Computed values

r²SCAN run on A15 trivanadium silicide (Pm-3n) finished: plasma frequency = 3.37 eV, rms Fermi velocity = 2.17 ×10⁵ m/s, resistivity times mean free path = 10.1 ×10⁻¹⁶ Ω m², spin polarisation of current = -42 %; vs lab value: plasma energy = 3.4 eV (Drude fit to optical constants)
r²SCAN run on AgCuSe₂Sr (C2/m) finished: electrons per atom (filled shells, Ag 4d) = 9.8, band centre from the valence band top (filled shells, Ag 4d) = -4.16 eV, electrons per atom (filled shells, Cu 3d) = 9.8, band centre from the valence band top (filled shells, Cu 3d) = -2.23 eV, electrons per atom (filled shells, Se 4p) = 5.1, band centre from the valence band top (filled shells, Se 4p) = -3.24 eV
r2SCAN+rVV10 run on C₁₂H₂₁NO (P2₁) finished: electrons per atom (filled shells, C 2p) = 2.9, band centre from the valence band top (filled shells, C 2p) = -4.83 eV, electrons per atom (filled shells, H 1s) = 0.7, band centre from the valence band top (filled shells, H 1s) = -5.16 eV, electrons per atom (filled shells, O 2p) = 4.8, band centre from the valence band top (filled shells, O 2p) = -3.62 eV
r²SCAN run on Ag₄MgO₈Pd₃ (C2/m) finished: net moment = 0.05 μB/atom
r2SCAN+U run on CsF₆MgNp (Imma) finished: net moment = 0.00 μB/atom
r²SCAN run on Ca₈RhZn₂ (C2/m) finished: permittivity at 633 nm (ε1) = -6.4, permittivity at 633 nm (ε2) = 9.8
r²SCAN run on SrAu2In4 (Cmmm) finished: electrons per atom (filled shells, Au 5d) = 9.7, band centre from the Fermi level (filled shells, Au 5d) = -4.77 eV, electrons per atom (filled shells, In 5s) = 1.3, band centre from the Fermi level (filled shells, In 5s) = -5.13 eV, electrons per atom (filled shells, In 5p) = 2.0, band centre from the Fermi level (filled shells, In 5p) = -3.59 eV
r²SCAN run on Sr2Rh4PtSn3 (P-4m2) finished: plasma frequency = 2.76 eV, rms Fermi velocity = 4.32 ×10⁵ m/s, resistivity times mean free path = 30.0 ×10⁻¹⁶ Ω m², lowest plasma frequency = 2.67 eV, highest plasma frequency = 2.80 eV, resistivity times mean free path along best axis = 29.8 ×10⁻¹⁶ Ω m²
r2SCAN+rVV10 run on Br₆LiNaRe (P-31c) finished: energy above hull = 20 meV/atom, cohesive energy = 3.19 eV/atom, density = 4.76 g/cm³, formation energy with spin-orbit coupling = -1.000 eV/atom
r²SCAN run on CoMgSn₃ (C2/m) finished: mean Bader basin volume (Mg) = 7.2 Å³, mean Bader basin volume (Co) = 19.7 Å³, mean Bader basin volume (Sn) = 27.2 Å³
r²SCAN run on CaNi4Si2 (P42/mnm) finished: electrons per atom (filled shells, Ni 3d) = 8.9, band centre from the Fermi level (filled shells, Ni 3d) = -2.19 eV, electrons per atom (filled shells, Si 3p) = 3.2, band centre from the Fermi level (filled shells, Si 3p) = -3.82 eV
r2SCAN+rVV10 shifted to the HSE06 gap run on BrCl₄Os (P-1) finished: refractive index at 589 nm (at 59° from b) = 2.66, refractive index at 589 nm (at 11° from a) = 3.06, refractive index at 589 nm (at 26° from c) = 3.42
r²SCAN run on La3Pt2Sn3 (Cmcm) finished: reflectance (450 nm) = 46 %, reflectance (550 nm) = 48 %, reflectance (633 nm) = 49 %, reflectance (650 nm) = 49 %
r²SCAN run on Ni₂PtRh₃ (C2/m) finished: volume = 13.2 Å³/atom
r²SCAN run on Ag₅Pt (Cm) finished: permittivity at 633 nm (ε1) = -10, permittivity at 633 nm (ε2) = 13
r²SCAN run on MoPtRhW (Pmmm) finished: calculated band gap with spin-orbit coupling = 0.00 eV
r²SCAN run on Mo5B2As (I4/mcm) finished: nearest neighbours (B–B) = 2.10 Å, nearest neighbours (Mo–B) = 2.31 Å, nearest neighbours (Mo–As) = 2.60 Å
r²SCAN run on AgCu₂F₈ (I222) finished: mean Bader charge (Ag) = 1.37 e, mean Bader charge (Cu) = 1.60 e, mean Bader charge (F) = -0.57 e
r²SCAN run on Br₃FPd (C2/m) finished: permittivity at 633 nm (ε1) = 0.89, permittivity at 633 nm (ε2) = 4.4
r²SCAN run on Pt₂ZnZr (Fm-3m) finished: absorption of a small sphere in water (400 to 700 nm) = 23 μm²/μm³, absorption of a small sphere in water (700 to 1350 nm) = 4.1 μm²/μm³
r²SCAN run on RbLiMnSe2 (I-4m2) finished: mean spins with what they induce (Mn) = 4.84 μB
HSE run on CrLiO₄Rb₂ (Fddd) finished: calculated band gap = 2.51 eV
r²SCAN run on Ca3Ag2Ga4 (C2/m) finished: elastic constant (C11) = 98.2 GPa, elastic constant (C12) = 40.4 GPa, elastic constant (C13) = 25.7 GPa, elastic constant (C22) = 113 GPa, elastic constant (C23) = 37.1 GPa, elastic constant (C33) = 94.4 GPa
r2SCAN+rVV10 run on La₂TeZn (Cmcm) finished: volume = 31.1 Å³/atom
r²SCAN run on SrAu3Ga (P63/mmc) finished: field gradient Vzz (Sr) = -3.00 ×10²¹ V/m², field gradient's asymmetry (Sr) = 0.00, quadrupole coupling size (Sr) = 22.2 MHz, highest NQR line (Sr) = 3.69 MHz, field gradient Vzz (Ga) = 2.80 ×10²¹ V/m², field gradient's asymmetry (Ga) = 0.00
r2SCAN+U run on K₂BaCu(NO₂)₆ (potassium barium hexanitrocuprate(II)) (Fmmm) finished: electrons per atom (filled shells, K 3p) = 6.0, band centre from the valence band top (filled shells, K 3p) = -13.44 eV, electrons per atom (filled shells, Ba 5p) = 6.0, band centre from the valence band top (filled shells, Ba 5p) = -11.35 eV, electrons per atom (filled shells, Cu 3d) = 9.3, band centre from the valence band top (filled shells, Cu 3d) = -3.96 eV
r²SCAN run on Hf3V8Mo (R3m) finished: mean Bader charge (Hf) = 1.01 e, mean Bader charge (V) = -0.29 e, mean Bader charge (Mo) = -0.71 e
r2SCAN+U+rVV10 run on Br₉CaMn₂Rb₃ (P-3m1) finished: electron density of states mass = 0.60 m_e, effective density of conduction states at 300 K = 1.2e+19 per cm³, distance to the next conduction band of its spin = 0.05 eV, hole mass = 3.0 m_e, hole density of states mass = 6.6 m_e, effective density of valence states at 300 K = 4.3e+20 per cm³
r2SCAN+rVV10 run on Cl₆HfZn (P-31c) finished: cohesive energy with spin-orbit coupling = 3.85 eV/atom
HSE run on CoRh₃ (P-6m2) finished: calculated band gap = 0.00 eV
r²SCAN run on Au₂Ba₈GaRh (Cmmm) finished: electrons per atom (filled shells, Ba 5p) = 6.0, band centre from the Fermi level (filled shells, Ba 5p) = -14.41 eV, electrons per atom (filled shells, Rh 4d) = 9.1, band centre from the Fermi level (filled shells, Rh 4d) = -1.89 eV, electrons per atom (filled shells, Au 5d) = 9.9, band centre from the Fermi level (filled shells, Au 5d) = -4.86 eV
r2SCAN shifted to the HSE06 gap run on Li₂O₇Ru₂Sr (I4/mmm) finished: calculated onset above band gap = 0.36 eV, onset of direct absorption at 10 per μm = 2.62 eV, direct absorption at 589 nm = 0.84 per μm, efficiency of an ideal solar cell 0.5 μm thick by direct absorption = 16.7 %